Calculated properties

Cu2ZnSnS4 in I-4, at 16 GPa / r²SCAN / mean electron mass 0.17 electron masses
rhombohedral BeCd₆Te₇ in R3, no. 146 / GGA-PBEsol / elastic constant C13 28.98 GPa / elastic constant C33 75.52 GPa / elastic constant C44 14.65 GPa / Poisson's ratio (Hill average) 0.332 / longitudinal speed of sound in a polycrystal 3.363 km/s / transverse speed of sound in a polycrystal 1.688 km/s
orthorhombic HgV₂O₆ in Amm2, no. 38 / r²SCAN / volume 18 Å³ per atom [experiment: HgV2O6 (Pbca): volume = 11.81 Å³/atom (diffraction)]
AlB2-type CrB2 in P6/mmm, +1% uniaxial strain along [0001], other dimensions held / GGA-PBEsol / computed band gap 0.0 eV [experiment: unstrained CrB2 (P6/mmm): band gap = 0 eV (a metal, no gap)]
trigonal Ti₅SSe₉ in P3m1, no. 156 / HISS+SOC / computed band gap 0.0 eV
monoclinic ZrHfSe₂Te₂ in P2/m, no. 10, uniaxial [100] strain of -1.5% / DFT-LDA / volume 25 Å³ per atom
tetragonal Mg₂PdH₄ in I4/mmm, no. 139 / SOGGA11 / lowest optical phonon at the zone centre (negative if imaginary) 120.6 cm⁻¹
orthorhombic Ta₃Nb₃Pt₂ in Pmm2, no. 25 / r²SCAN / elastic Debye temperature 336.3 K
TiPtNiMg in F-43m / LAK (remark: doubtful: it includes the strain energy of another functional's geometry) / energy of formation -0.6 eV per atom
rhombohedral NaLuTe₂ in R3̄m, no. 166 / r²SCAN / elastic constant C33 49.33 GPa / elastic constant C44 19.61 GPa / Poisson's ratio (Hill average) 0.231 / longitudinal speed of sound in a polycrystal 3.203 km/s / transverse speed of sound in a polycrystal 1.895 km/s / elastic Debye temperature 199.7 K
monoclinic Co₂Ni₃PtGe₆ in Pm, no. 6 / MACE-MPA-0 (machine-learned potential) / volume 14 Å³ per atom
hexagonal Ru₉Pt in P6̄m2, no. 187, at 10 gigapascals / GFN1-xTB (tight binding) / volume 14 Å³ per atom
rhombohedral Sb₂Te₃ in R3̄c, no. 167 / r²SCAN / energy of formation 0.0 eV per atom [experiment: Sb2Te3 (rhombohedral, R-3m): formation enthalpy = -56.5 kJ/mol (298 K)]
monoclinic Ca₂Pt₆Si in C2/m, no. 12 / r²SCAN / energy of formation -0.9 eV per atom
tetragonal V₂Al in I4/mmm, no. 139 / r²SCAN / density of states within about 0.2 eV of the Fermi level 0.831 states/eV per atom / mean Fermi velocity 3.020 10⁵ m/s / shear modulus (Hill average) 98.03 GPa / Young's modulus (Hill average) 244.4 GPa / elastic constant C11 254.1 GPa / elastic constant C12 141.2 GPa
tetragonal Ta₂Co₂AlP in I4̄2d, no. 122 / HSE / density 10.25 g/cm³ / mean distance to the nearest neighbour 2.391 Å / lattice constant a 5.575 Å / lattice constant c 11.21 Å / mean distance from the P site to its 4 nearest neighbours 2.370 Å
tetragonal IrPtNiGa in P4/nmm, no. 129 / PBEsol+SOC / computed band gap 0.0 eV
VTaCTe2 in P3m1 / DFT-LDA / computed band gap 0.0 eV
cubic PdAg in Fd3̄m, no. 227 / HSE / computed band gap 0.0 eV
thortveitite (Sc₂Si₂O₇) / GGA-PBEsol / mean electron mass 1.91 electron masses
rhombohedral Cd₂InSbO₆ in R3, no. 146, uniaxial [0001] strain of +0.75% / r²SCAN / hole mass (harmonic mean over directions) 2.318 m_e / energy relative to the unstrained cell 0.244 meV/atom / uniaxial stress, positive in tension 1.057 GPa
Cr8Co in I4/mmm, +2.4% uniaxial strain along [100] / GGA-PBEsol / lattice constant c 2.803 Å / density 7.808 g/cm³ / mean distance to the nearest neighbour 2.425 Å / shortest distance from Cr to its first shell of neighbours 2.405 Å / longest distance from Cr to its first shell of neighbours 2.463 Å / mean transverse strain -0.664 %
orthorhombic perovskite MgTiO3 in Pnma / MACE-MPA-0+D3(BJ) (machine-learned potential) / volume 10 Å³ per atom [experiment: MgTiO3 (R-3): volume = 10.25 Å³/atom (diffraction)]
tetragonal Ag₂HfBr₅I in I4mm, no. 107 / DFT-LDA / mean electron mass 0.35 electron masses
Ge3Si13 in R3m / GGA-PBEsol / mean electron mass 0.26 electron masses
tetragonal CuMn₂InS₄ in I4̄2m, no. 121 / GGA-PBEsol / computed smallest direct gap 1.071 eV
Heusler MnCo₂Sn, uniaxial [110] strain of +3% / DFT-LDA / orbital moment of the most magnetic element 0.029 μB / energy relative to the unstrained cell 8.110 meV/atom / uniaxial stress, positive in tension 7.137 GPa
ScNi2Zn in P4/mmm, on the lattice of TiNi2Zn / GGA-PBEsol / bulk modulus 190 GPa
orthorhombic Ca₂CuO₃ in Immm, no. 71, at 5 gigapascals / WC / density of states within about 0.2 eV of the Fermi level 0.115 states/eV per atom
orthorhombic Ti₂Mo₂CN in Imm2, no. 44, under biaxial strain of -4.5% in the (100) plane, other dimensions fixed / SCAN / computed band gap 0.0 eV
Zr4TiN5 in R-3m / WC / volume 11 Å³ per atom
tetragonal CuY₂PSe₂ in I4̄m2, no. 119 / GGA-PBEsol / volume 27 Å³ per atom